Calculated properties

Calculations on Ti8O13 (R-3) with r2SCAN+U yield a cell volume per atom of 12.1 Å³/atom.
With r2SCAN+U, we obtain for Ca₃Cu₂O₅ (No. 71) a maximum local moment m_max of 0.55 Bohr magnetons, a magnetisation μ_0M of 0.00 T and an energy of the lowest non-ferromagnetic order relative to the ferromagnetic state of -155 meV per magnetic atom.
Calculations on BaS₈ (No. 15) with r2SCAN yield a bulk modulus K of 13 GPa.
Calculations on CuInTe2 (I-42d) with HSE06+D3 yield a computed bandgap energy of 1.21 eV. In experiments on it, the band gap is 1.06 eV.